Calculated properties

LDA predicts that a sheet of HfSSe (remark: doubtful) has an E_vac − E_CBM of 5.3 eV.
PBEsol predicts that smithsonite (ZnCO3) ((0001)-plane biaxial strain: +1.6%) has an average volume per atom of 9 Å3/atom. In the lab, unstrained ZnCO3 (R-3c) shows a volume of 9.39 Å³/atom (diffraction).
LDA predicts that Ir2CoPtAl4 (Cmmm) (remark: doubtful: it includes the strain energy of another functional's geometry) has a heat of formation of -0.8 eV per atom.
GW (G0W0@PBE) predicts that CuI (P-3m1) has a calculated direct band gap of 2.627 eV. When CuI (F-43m) is measured, the band gap is 3.0 eV.
PBEsol predicts that PbGeC2 (P-4m2) (-1% uniaxial strain along [110]) has an average volume per atom of 15 Å3/atom.
MACE-MPA-0 (machine-learned potential) predicts that hcp Ni has a total energy with respect to the body-centered cubic phase of -70.34 meV/atom.
PBEsol gives L12 TiCo3 (Pm-3m) a density of electronic states g(E) within roughly 0.2 eV on either side of the Fermi level of 1.324 states/eV per atom, an avg. Fermi velocity vF of 2.307 10⁵ m/s, a spin polarization ratio near the Fermi energy of -42.18 % and a highest spin magnetic moment among all atomic sites of 0.914 Bohr magnetons.
LDA gives La2S3 (Pnma) (+0.5% biaxial strain in the (001) plane) a unit cell dimension a of 7.463 angstrom, a cell length b of 4.113 angstrom, a unit cell dimension c of 15.44 angstrom, a density ρ of 5.241 g/cc, a mean nearest-neighbour distance of 2.850 angstrom and a minimum distance from La to its nearest neighbors of 2.835 angstrom. Experimentally, La2S3 (Pnma) has a = 7.66, b = 4.22, c = 15.95 Å (diffraction, on the paper's own axes). Experimentally, unstrained La2S3 (α, Pnma) has a density of 4.9 g/cm³ (pycnometry).
HSEsol gives ordered SnSe0.4Te0.6 (R-3m) a calculated Eg of 0.0 eV.
PW91 predicts that a sheet of CdCl2 (+1% biaxial strain in its plane) has a calculated Eg of 3.9 eV.
PBEsol gives cubic BaF2 (Fm-3m) an εs of 8. In the lab, BaF2 (Fm-3m) shows a static permittivity of 7.32 (292 K, 500 Hz to 100 GHz).
SCAN gives Ge2AsScO5 (P3m1) a density of electronic states g(E) within roughly 0.2 eV on either side of the Fermi level of 0.276 states/eV per atom.
PBEsol+D3 gives Cd3Hg2S3Se2 (R3m) a bulk modulus B0 of 72 GPa.
PBE gives CuCrO2 (R-3m) (remark: not the ground state) an electron effective mass of 0.74 m0.
MACE-MPA-0 (machine-learned potential) predicts that GeSiN2O (P21) (-1% biaxial strain in the (100) plane) has a strain-induced change in total energy of 1.701 meV/atom and a mean in-plane stress σ∥ (positive = tensile) of -2.089 GPa.
GFN1-xTB (tight binding) gives Ru11Rh (Amm2) ((010)-plane biaxial strain: +1.2%) a strain-induced change in total energy of 5.643 meV/atom and a mean in-plane stress σ∥ (positive = tensile) of 5.122 GPa.
PBEsol gives GeSi4C5 (I-4m2) (on the lattice of SnSi4C5) a calculated Eg of 1.3 eV.
PBE gives Ge2ZrNbO6 (P4/mmm) an average volume per atom of 14 Å3/atom.
GLLB-SC gives an atomically thin sheet of VReSe4 (lattice fixed to that of VReS4) an electron effective mass of 0.51 m0.
PBE predicts that Sc5Ga2N7 (C2/m) has an average volume per atom of 11 Å3/atom.
rev-vdW-DF2 gives B2NP (P-6m2) an elastic modulus C44 of 8.55 GPa and an isotropic Poisson ratio (VRH) of 0.294.
r²SCAN predicts that HfMoCO (P3m1) (remark: doubtful: it includes the strain energy of another functional's geometry) has a heat of formation of -1.1 eV per atom.
PBEsol gives Cd3F2Br4 (I4/mmm) ((001)-plane biaxial strain: +2.4%) an average volume per atom of 31 Å3/atom.
AM05 predicts that SrScCuS3 (Cmcm) has a heat of formation of -1.7 eV per atom.